Calculated properties

Task: estimate the DFT-PBEsol result for a neutral hydrogen interstitial defect (H$_\text{i}$) in Al$_4$CuRu (I422, #97) (24-atom cell, from the pure elements).
Answer: defect formation enthalpy ΔH$_f$ 0.16 eV

Task: estimate the DFT-PBE result for wolframite-type MnO$_4$W.
Answer: maximum site-projected spin moment 4.376 Bohr magnetons
Experiment gives it an ordered moment of 4.42 μB (for Mn).

Q: What does LAK give for A15 Mo$_3$Si?
A: The DOS within ~0.4 eV of E$_F$ is 0.462 states/eV per atom.

Q: What does PBE+D3 give for thortveitite-type As$_2$Cd$_2$O$_7$(1 1 0) (C2/m, #12) (11.1 Å film)?
A: The surface energy γ is 0.56 J/m^2.

Task: estimate the DFT-PBEsol result for AlBP$_2$(11$\bar{2}$0) (P3m1, #156) (10.5 Å film).
Answer: surface energy γ 0.59 J/m^2

Q: What does DFT-PBEsol give for the (110) surface of zinc-blende GaP (F-43m) (5.8 Å film)?
A: The EA is 5.09 eV.
Experimentally, it has an electron affinity of 3.74 eV ((110) face, photoemission ionisation energy less the band gap).

Q: What does DFT-PBE give for chromium on the tin site (Cr$_\text{Sn}$) in vacancy-ordered double perovskite Cl$_6$Cs$_2$Sn (1 in 4)?
A: The total magnetization of the cell is 2 Bohr magnetons and the maximum site-projected spin moment is 1.928 Bohr magnetons.

Task: estimate the DFT-PBEsol result for AgMg$_3$ (P6$_3$/mmc, #194).
Answer: lattice constant a 6.115 angstrom, c-axis lattice parameter 4.827 angstrom, crystallographic density D$_x$ 3.841 g cm⁻³, ⟨d$_{NN}$⟩ 2.961 angstrom and min. internuclear distance 2.961 angstrom
Experimentally, it has a = 4.88, c = 7.79 Å.

Q: What does DFT (LDA) give for MgP2O6 (C2/m)?
A: The heat of formation is -2.56 eV/atom.

Q: What does PET-OMAD-S (machine-learned potential) give for α-GeSe (Pnma, #62) (remark: doubtful: it includes the strain energy of another functional's geometry)?
A: The heat of formation is -0.22 eV/atom.
Experimentally, it has a formation enthalpy of -50.3 kJ/mol (298.15 K).

Q: What does PBE+D4 give for a sheet of Bi2Te2Se (R-3m) (3 layers)?
A: The theoretical lowest direct bandgap is 0.373 eV.
When Bi2Te2Se (R-3m) is measured, the band gap is 0.3 eV (n-type).

Task: estimate the SCAN result for the (110) surface of MgWO4 (I41/amd) (4.8 Å film).
Answer: EA 3.75 eV

Task: estimate the WC result for BiPd$_2$Sb(11$\bar{2}$0) (P$\bar{6}$m2, #187) (10.5 Å film).
Answer: work function Φ 4.51 eV

Q: What does PET-OMat-S (machine-learned potential) give for Heusler Ag$_2$InLi(1 1 0) (7.1 Å film) (remark: doubtful: the cell's symmetry or starting geometry may have kept it from a lower structure)?
A: The surface energy γ is 0.67 J/m^2.

Task: estimate the DFT-PBE result for antifluorite K$_2$Te(1 1 1) (14.3 Å film).
Answer: surface energy γ 0.14 J/m^2

Task: estimate the DFT-PBEsol result for boron on the carbon site (B$_\text{C}$) (site 2 of 2) in C$_3$HfTa$_2$ (Immm, #71) (6.67% B).
Answer: DOS within ~0.4 eV of E$_F$ 0.270 states/eV per atom

Q: What does DFT (r2SCAN) give for a neutral nitrogen vacancy (V$_\text{N}$) in rock-salt HfN (32-atom cell)?
A: The DOS within ~0.4 eV of E$_F$ is 0.295 states/eV per atom.

Q: What does MACE-MPA-0 (machine-learned potential) give for a neutral sulfur vacancy (V$_\text{S}$) (next to 3 Hg and 1 Zn) in CdHgS$_4$Zn$_2$ (P3m1, #156) (under +2.4% of biaxial strain in the (0001) plane, 32-atom cell, from the pure elements)?
A: The defect formation enthalpy ΔH$_f$ is 1.45 eV.

Task: estimate the DFT-PBE result for In2Ag5AuO4 (Pm) (remark: doubtful: the cell and its end members may not have kept one structure).
Answer: mixing enthalpy with respect to Pmma InAu$_3$O$_2$ and Pmma InAg$_3$O$_2$ -14.08 meV per atom

Task: estimate the HSE06@PBE result for orthorhombic BaH$_2$(1 0 0) (6.6 Å film).
Answer: ionization energy 5.40 eV

Q: What does DFT-PBE give for a neutral Si-on-Ge antisite (site 2 of 2) in SnZrGe2Si2N8 (Pm) (28-atom cell)?
A: The mean radial displacement of the defect's first coordination shell (positive outward) is -0.088 angstrom and the maximum host-atom displacement Δr$_{max}$ is 0.114 angstrom.

Q: What does PBE+rVV10L give for Ga$_2$InO$_6$Sc(10$\bar{1}$0) (P$\bar{3}$m1, #164) (11.5 Å film)?
A: The EA is 4.53 eV.

Task: estimate the DFT-PBE result for As$_2$Pt(11$\bar{2}$0) (P$\bar{3}$m1, #164) (3.6 Å film).
Answer: surface energy γ 0.34 J/m^2

Q: What does DFT (LDA) give for GaInSeTe (C2, #5)?
A: The theoretical bandgap energy is 0.35 eV.